Calculated properties

* gallium(II) sulfide (#166): r2SCAN+D3(BJ) average volume per atom 22 Å³/atom [measured: GaS (P63/mmc): volume 21.57 Å³/atom (diffraction)]
* FePt₂Ni₄ (#166), ε_biax = -1.6% in the (0001) plane: PBE average volume per atom 12 Å³/atom
* ZnCd3S3Se (P1), P1 order with 42% unlike pairs: SevenNet-0+D3(BJ) (machine-learned potential) average volume per atom 25 Å³/atom
* CsFeInF₆ (#74): PBE+U average volume per atom 19 Å³/atom
* PtNi₅Al₂ (#166), at a pressure of 6 GPa: SCAN average volume per atom 11 Å³/atom
* AgHgSbS₃ (#9): PBEsol average volume per atom 22 Å³/atom
* HgCd₇S₆Te₂ (#156), ε_biax = +2% in the (0001) plane: PBE+D3(BJ) average volume per atom 28 Å³/atom
* γ-dicalcium silicate: PBEsol average volume per atom 14 Å³/atom [measured: volume 13.72 Å³/atom (diffraction)]
* TiTaRuCo5 (Pmm2): MACE-MPA-0 (machine-learned potential) average volume per atom 12 Å³/atom
* TaW2N3 (R32): r2SCAN average volume per atom 10 Å³/atom
* TiMoN2 (P-6m2), -1.2% uniaxial strain along [1-100]: PET-OMat-S (machine-learned potential) average volume per atom 10 Å³/atom
* lutetium niobate (#65): SevenNet-0 (machine-learned potential) average volume per atom 13 Å³/atom